Rb2U3O8(IO3)4 (P-1): calculated and measured properties

Volume
- measured: 16.90 Å³/atom (diffraction)
- calculated, DFT-r2SCAN: 17.31 Å³/atom